| Formula | Symmetry | Case | Method | Remark | Net moment [μB per atom] | experiment |
|---|---|---|---|---|---|---|
| orthorhombic NiCu (100) | No. 62 | 10.5 Å film | vdW-DF2 | doubtful | 0.11 | - |
| tetragonal UAsTe | No. 129 | - | DFT-LDA | - | 0.72 | UAsTe (I4/mmm): saturation moment per atom = 0.43 μB (magnetization) |
| monoclinic Fe3Pt4Ni2 (100) | No. 12 | 7.8 Å film | r²SCAN+rVV10 | - | 1.45 | - |
| CoCu | R-3m | (11-20) surface, 3.7 Å film | r²SCAN | - | 0.96 | - |
| HfCrP | Pnma | (001) surface, 14.9 Å film | r²SCAN | - | 0.23 | - |
| trigonal RbMgCrF6 (11-20) | No. 149 | 10.5 Å film | r²SCAN | - | 0.33 | - |
| tetragonal CeTiGe (100) | No. 139 | 4.0 Å film | GGA-PBEsol | - | 0.65 | - |
| Ir2CoZn | R3m | (11-20) surface, 8.1 Å film | HSE | - | 0.67 | - |
| tetragonal Fe2IrAl3 (110) | No. 123 | 4.1 Å film | PBEsol+SOC | - | 0.72 | - |
| monoclinic Mg2VI6 | No. 12 | - | DFT-LDA | - | 0.33 | - |
| cubic Mn4GeS8 (001) | No. 216 | 4.6 Å film | DFT-LDA | - | 1.16 | - |
| trigonal MnFeCoNi (11-20) | No. 156 | 6.1 Å film | r²SCAN | - | 2.40 | - |
| hexagonal Co3Ni | No. 187 | - | DFT-LDA | - | 1.29 | - |
| Fe2CoPt2Ni | P4mm | - | mTASK | - | 1.71 | - |
| tetragonal Mn2FeB2 (101) | No. 127 | 5.1 Å film | r²SCAN | - | 1.53 | - |
| orthorhombic K2CuVS4 (100) | No. 70 | 6.7 Å film | HSE | - | 0.20 | - |
| monoclinic Ni7Zn3 | No. 12 | - | GGA-PBEsol | - | 0.16 | - |
| CsCl-type ScCo (110) | - | 6.5 Å film | GGA-PBEsol | doubtful | 0.02 | - |
| orthorhombic Fe3Ni2 (100) | No. 53 | 6.0 Å film | DFT-LDA | - | 1.91 | - |
| PbFCl-type NdSF (001) | - | 6.8 Å film | HSE | - | 1.00 | - |
| triclinic vanadium dioxide (100) | No. 2 | 4.6 Å film | r²SCAN | - | 0.33 | - |
| Ba2SrFeO6 | I4/m | (100) surface, 11.8 Å film | HSEsol | - | 0.40 | - |
| MnAu5Cu6 | Immm | (001) surface, 11.8 Å film | GGA-PBEsol | - | 0.34 | - |
| MnFe2PdNi2 | P4/mmm | (110) surface, 5.5 Å film | BEEF-vdW | - | 1.92 | - |
| monoclinic NbMnRu2 | No. 12 | - | BEEF-vdW | - | 0.95 | - |
| Ca4MgCo3S8 | Fmm2 | - | HSE | - | 0.44 | - |
| tetragonal IrCo4 (100) | No. 87 | 8.4 Å film | r²SCAN | - | 1.78 | - |
| tetragonal V2MoO6 (100) | No. 136 | 9.3 Å film | WC | - | 0.09 | - |
| CoNiCu2 | R3m | - | r²SCAN | - | 0.62 | - |
| trigonal EuAl2Ge2 | No. 164 | - | r²SCAN | - | 1.39 | saturation moment per atom = 1.4 μB (trigonal CaAl2Si2-type, single crystal, 2 K, isothermal magnetization) |
| orthorhombic MoMn2B4 (100) | No. 71 | 6.0 Å film | HISS | - | 0.89 | - |
| orthorhombic Co6Fe3Al2In | No. 71 | - | r²SCAN+rVV10 | - | 1.29 | - |